orthorhombic LaCrOS2 (Pnma)
functional: r²SCAN+rVV10
computed E_g (direct): 1.55 eV

Mn2SnS4 (Cmmm)
functional: r2SCAN meta-GGA
ρ: 4.21 g/cm³
E_hull (compound itself excluded from the hull): 19 meV atom⁻¹
cohesive energy: 3.91 eV per atom
lab value: Mn2SnS4 (tetragonal): density = 4.15 g/cm³ (calculated from X-ray cell)

Ca2AuN (Cmcm)
functional: DFT (PBE)
ρ: 6.01 g/cm³
E_hull (compound itself excluded from the hull): -41 meV atom⁻¹
cohesive energy: 3.83 eV per atom
DOS at the Fermi level: 0.09 per eV per atom

hexagonal NiWN2 (P-6m2)
functional: DFT (PBE)
bulk elastic modulus: 248 GPa

Li2CoW2O8 (P-1)
functional: DFT (PBE)
mean atomic volume: 10.7 A^3/atom
lab value: volume = 10.49 Å³/atom (diffraction)

monoclinic Cs3Ag2AuBi2 (C2/m)
functional: HSE06 hybrid DFT
computed E_g (direct): 1.79 eV

Pr2Cr2Si4C (Cmmm)
functional: DFT (PBE)
remark: 4f moments left out
total magnetic moment per atom: 0.21 Bohr magnetons per atom

Li7MoTc5O24 (Pmn21)
functional: r2SCAN meta-GGA
ρ: 3.58 g/cm³
E_hull (compound itself excluded from the hull): 12 meV atom⁻¹
cohesive energy: 5.02 eV per atom

tetragonal Al2SnTe4 (P4/n)
functional: r²SCAN+rVV10
mean atomic volume: 31.8 A^3/atom

monoclinic CoRuF8 (C2/m)
functional: r2SCAN meta-GGA
total magnetic moment per atom: 0.50 Bohr magnetons per atom

hexagonal NaF (P63/mmc)
functional: HSE06 hybrid DFT
computed E_g (direct): 8.36 eV
ρ: 2.78 g/cm³
lab value: NaF (Fm-3m): band gap = 11.5 eV; NaF (villiaumite, Fm-3m): density = 2.8 g/cm³

NaMgCoF5 (Cm)
functional: DFT (PBE)
heat of formation: -2.58 eV per atom